DFT results

According to MACE-MPA-0 (machine-learned potential), Co2IrNiAs2 (P-62m) (-1% biaxial strain in the (0001) plane) has a volume per atom of 13 Å3/atom.
In experiments on Pt (Fm-3m), the volume is 15.08 Å³/atom (diffraction). According to DFT (r2SCAN), Pt (Fm-3m) has a volume per atom of 15 Å3/atom.